TiLiRbF6 [P312] by GW (G₀W₀@PBEsol) → computed band gap 9.58 eV
ordered Ba0.5Sr0.5AuSi2P3 [Pm] by r²SCAN → volume per atom 23.0 Å³/atom
Au2AgCaBa [I-4m2] by PET-OMAD-S (machine-learned potential) → compression modulus 50 GPa
AuInO2 [R-3m] by SevenNet-0 (machine-learned potential) → compression modulus 107 GPa
ordered Mg0.5Cd0.5Cu2O3 [Pmm2] by PBEsol+DMFT → computed band gap 2.09 eV
Mg2CaS3 [Immm] by AFQMC → cohesive energy Ec 4.271 eV/atom
MnFe2Al [Fm-3m] by MS-B86bl (remark: not the ground state) → magnetic moment 0.50 μB per atom; vs observed: saturation moment per atom 0.395 μB (magnetization)
Sr2CaAl [P4mm] by PBEsol+D3(BJ) → density of states N(E) averaged over approximately EF ± 0.2 eV 1.029 states/eV per atom
corundum-type Ga2O3, -2.4% biaxial strain in the (10-10) plane by SevenNet-0 (machine-learned potential) → energy difference ΔE with respect to the unstrained lattice 11.82 meV/atom, half-trace of the in-plane stress tensor (compression negative) -7.985 GPa
CsFrAt2 [P4/mmm], -1.6% biaxial strain in the (001) plane by GGA-PBEsol → volume per atom 49.0 Å³/atom
ZnRh2In [Fm-3m], on the lattice of LiRh2In by TM → density of states N(E) averaged over approximately EF ± 0.2 eV 0.316 states/eV per atom
Ag4HfSc [P4/mmm] by PET-MAD-S 1.6 (machine-learned potential) → formation energy -0.15 eV/atom